Simulation summary

| Compound | Space group | Method | Result | expt. |
|---|---|---|---|---|
| MgHg4S4Se | R3m | PET-OMat-S (machine-learned potential) | shear modulus (Hill average) 16.26 GPa; Young's modulus (Hill average) 43.84 GPa; elastic constant C11 70.81 GPa; elastic constant C12 39.61 GPa; elastic constant C13 32.92 GPa; elastic constant C33 80.94 GPa | - |
| PdAgAl4 | P4/mmm | PET-OMat-S (machine-learned potential) | shear modulus (Hill average) 37.40 GPa; Young's modulus (Hill average) 98.45 GPa; elastic constant C11 162.1 GPa; elastic constant C12 26.33 GPa; elastic constant C13 78.61 GPa; elastic constant C33 112.4 GPa | - |
| TiSiC$_{2}$ | P3m1, trigonal | r²SCAN | shear modulus (Hill average) 85.69 GPa; Young's modulus (Hill average) 223.8 GPa; elastic constant C11 353.3 GPa; elastic constant C12 115.6 GPa; elastic constant C13 109.5 GPa | - |
| Cs2SnI6 | Fm-3m | MACE-MPA-0 (machine-learned potential) | shear modulus (Hill average) 3.33 GPa; Young's modulus (Hill average) 8.91 GPa; elastic constant C11 11.93 GPa; elastic constant C12 7.71 GPa; elastic constant C44 4.53 GPa; Poisson's ratio (Hill average) 0.337 | - |
| InGaAlAs$_{3}$ | Imm2, orthorhombic | PBE | shear modulus (Hill average) 33.94 GPa; Young's modulus (Hill average) 85.26 GPa; Poisson's ratio (Hill average) 0.256; Vickers hardness (empirical estimate) 5.124 GPa; longitudinal speed of sound in a polycrystal 4.677 km/s | - |
| Y$_{3}$Sc$_{2}$Al$_{2}$N$_{7}$ | R3m, rhombohedral | PET-OMat-S (machine-learned potential) | shear modulus (Hill average) 101.3 GPa; Young's modulus (Hill average) 255.5 GPa; elastic constant C11 323.2 GPa; elastic constant C12 124.9 GPa; elastic constant C13 79.86 GPa; elastic constant C33 388.0 GPa | - |
| diamond cubic silicon | - | GFN1-xTB (tight binding) | shear modulus (Hill average) 47.02 GPa; Young's modulus (Hill average) 118.9 GPa; elastic constant C11 129.3 GPa; elastic constant C12 61.37 GPa; elastic constant C44 58.44 GPa; Poisson's ratio (Hill average) 0.264 | shear modulus = 63.7 GPa (diamond cubic, 300 K, square root of c44(c11-c12)/2 from single-crystal constants), Young's modulus = 169 GPa (along cantilever length), C11 = 166 GPa (diamond, ultrasonic wave propagation), C12 = 64 GPa (cubic, single crystal, 298 K, adiabatic), C44 = 79.6 GPa (diamond, single crystal, pure), Poisson's ratio = 0.22 (298 K) |
| scandium aluminate (ScAlO$_{3}$) | Cm, monoclinic | rigid-ion Morse (force field) | shear modulus (Hill average) 73.66 GPa; Young's modulus (Hill average) 194.0 GPa; Poisson's ratio (Hill average) 0.317; longitudinal speed of sound in a polycrystal 8.546 km/s; transverse speed of sound in a polycrystal 4.426 km/s; elastic Debye temperature 671.6 K | ScAlO3 (perovskite, Pnma): shear modulus = 140 GPa (isotropic aggregate value), longitudinal speed of sound = 10.08 km/s (isotropic aggregate), transverse speed of sound = 5.72 km/s (isotropic aggregate value) |
| Ge2ZrSnO6 | P4/mmm | PBE | shear modulus (Hill average) 67.86 GPa; Young's modulus (Hill average) 177.8 GPa; elastic constant C11 244.9 GPa; elastic constant C12 142.6 GPa; elastic constant C13 85.76 GPa | - |
| Nb$_{3}$CS$_{2}$ | P$\bar{3}$m1, trigonal | MACE-MPA-0 (machine-learned potential) | shear modulus (Hill average) 68.10 GPa; Young's modulus (Hill average) 179.9 GPa; elastic constant C11 276.2 GPa; elastic constant C12 103.1 GPa; elastic constant C13 122.1 GPa; elastic constant C33 257.9 GPa | - |
| K$_{2}$MgO$_{2}$ | Immm, orthorhombic | MACE-MPA-0 (machine-learned potential) | shear modulus (Hill average) 11.79 GPa; Young's modulus (Hill average) 31.66 GPa; Poisson's ratio (Hill average) 0.342; longitudinal speed of sound in a polycrystal 4.531 km/s; transverse speed of sound in a polycrystal 2.221 km/s; elastic Debye temperature 279.9 K | - |
| CoPd$_{2}$Ni | Cmmm, orthorhombic | EAM (force field) | shear modulus (Hill average) 56.33 GPa; Young's modulus (Hill average) 152.5 GPa; Poisson's ratio (Hill average) 0.354; longitudinal speed of sound in a polycrystal 4.885 km/s; transverse speed of sound in a polycrystal 2.324 km/s; elastic Debye temperature 329.7 K | - |